At the HSE level, tetragonal Pt8Cu2ZnHg (I4/mmm) shows an atomic volume of 14.9 A^3/atom.
According to r²SCAN, cubic Ba2RuInO6 (Fm-3m) (+0.5% biaxial strain parallel to (111)) (remark: not the ground state) has an atomic volume of 14.0 A^3/atom. In experiments on unstrained Ba2RuInO6 (P-3m1), the volume is 14.34 Å³/atom (diffraction).
At the PET-OMat-S (machine-learned potential) level, CrB-type YGe (under uniaxial strain of -1.2% in the [100] direction) shows an elastic strain energy of 1.054 meV/atom and a uniaxial stress (tension positive) of -1.236 GPa.
At the GGA-PBEsol level, Cu2GaIn3 (P-4m2) shows a DOS within ~0.2 eV of EF of 0.334 states/eV per atom, a ħω_p (directional average) of 8.070 eV, an in-plane Drude plasma frequency of 8.128 eV, a ħω_p,c of 7.953 eV, a ⟨ρλ⟩ (orientational average) of 9.427 10⁻¹⁶ Ω m² and a resistivity–mean free path product in the basal plane of 9.335 10⁻¹⁶ Ω m².